* CaF₂ (Pmc2₁): PBEsol total energy with respect to the Pnma structure 148.1 meV atom⁻¹
* Ga₆P₄SbAs (Pm), (001)-plane biaxial strain: -3.6%, cell clamped out of plane: HSE06@PBE calculated band gap Eg 0.94 eV
* SnSiO4 (P21212): PBEsol lowest optical phonon frequency at Γ (imaginary shown as negative) 169.9 1/cm, average high-frequency dielectric constant 4.146, orientationally averaged refractive index in the long-wavelength limit 2.036
* ordered Cd₀.₈Hg₀.₂Te (P3m1): HSE06@PBE calculated lowest direct band-gap energy E_dir 0.893 eV; vs observed: Cd0.8Hg0.2Te (alloy, F-43m): band gap = 1.05 eV (300 K, optical transmission)
* TaSiC₂ (P3m1): PW91 density of electronic states g(E) within roughly 0.4 eV on either side of the Fermi level 0.312 states/eV per atom
* W₄ZrC₅ (P6̄m2): PBEsol density ρ 13.67 g cm⁻³, nearest-neighbor distance averaged over all atoms 2.192 Å, length of lattice vector a 2.946 Å, unit-cell parameter c 14.32 Å, avg. NN distance at the Zr site (6 neighbors) 2.345 Å
* CoAl2O4 (Fd-3m): MACE-MPA-0 (machine-learned potential) (remark: not the ground state) lowest optical phonon frequency at Γ (imaginary shown as negative) 170.1 1/cm
* MoS₂, two-dimensional (2D) nanosheet, uniaxially strained by +2% along a shortest lattice vector, transverse dimensions unchanged: GFN1-xTB (tight binding) lowest optical phonon frequency at Γ (imaginary shown as negative) 234.9 1/cm
* Al₅GaP₃As₃ (P3m1), (0001) in-plane biaxial strain of -1%: r²SCAN lowest optical phonon frequency at Γ (imaginary shown as negative) 51.63 1/cm, average high-frequency dielectric constant 8.104, orientationally averaged refractive index in the long-wavelength limit 2.847, birefringence n∥ − n⊥ relative to the optic axis 0.018
* PtSnS₃Se (P3m1), (0001) in-plane biaxial strain of -1.6%: PBE+D3(BJ) volume per atom 20.9 Å³/atom
* B₂AlAsSb₂ (P3m1): PET-OMat-S (machine-learned potential) heat of formation 0.16 eV/atom
* MoTaS₂Se₂ (P6̄m2), (0001) in-plane biaxial strain of -1%: RPBE density of electronic states g(E) within roughly 0.2 eV on either side of the Fermi level 0.462 states/eV per atom